Simulation summary

Within LDA, ordered Ga0.5Al0.5Sb in P-4m2, #115 (remark: without LO-TO splitting) is found to have a top optical phonon of 334 cm⁻¹.

Within PBE+D3(BJ), CaSe2 in I4/mmm, #139 (+2% [001] uniaxial strain) (remark: without LO-TO splitting) is found to have a top optical phonon of 249 cm⁻¹.

Within PBEsol, AlGaP2 in P3m1 (remark: without LO-TO splitting) is found to have a top optical phonon of 436 cm⁻¹.

Within r2SCAN, YLuAl2O6 in I-42m (at 5 GPa) (remark: without LO-TO splitting) is found to have a top optical phonon of 833 cm⁻¹.

In experiments on unstrained BaF2 (fluorite, Fm-3m), the highest zone-centre phonon is 240.9 cm⁻¹ (single crystal, 300 K, Raman spectroscopy). Within PBE, frankdicksonite (BaF2) (under biaxial strain of -1% in the (110) plane) (remark: without LO-TO splitting) is found to have a top optical phonon of 243 cm⁻¹.

ordered In0.5Ga0.5Se in R3m, #160 (at 6 GPa) was studied in SevenNet-0+D3(BJ) (machine-learned potential) (remark: without LO-TO splitting), where its top optical phonon equals 288 cm⁻¹.

Within GFN1-xTB (tight binding), In2Ga3P5 in R3m (remark: without LO-TO splitting) is found to have a top optical phonon of 377 cm⁻¹.

rock-salt TiN in Fm-3m (+2% biaxial strain in the (001) plane) was studied in rSCAN (remark: without LO-TO splitting), where its top optical phonon equals 525 cm⁻¹.

Within MACE-MPA-0 (machine-learned potential), alpha-Zr (remark: without LO-TO splitting) is found to have a top optical phonon of 108 cm⁻¹.

Within PET-OMat-S (machine-learned potential), AlRuLa2O6 in P4/mmm, #123 (remark: without LO-TO splitting) is found to have a top optical phonon of 767 cm⁻¹.

Measurements on Si3N4 (P63/m) find a highest zone-centre phonon of 1047 cm⁻¹ (Raman). Within r2SCAN, beta-Si3N4 in P63/m (remark: without LO-TO splitting) is found to have a top optical phonon of 1069 cm⁻¹.

AlPS4 in P-42c, #112 (under biaxial strain of +0.8% in the (001) plane) was studied in PBE+D3(BJ) (remark: without LO-TO splitting), where its top optical phonon equals 579 cm⁻¹.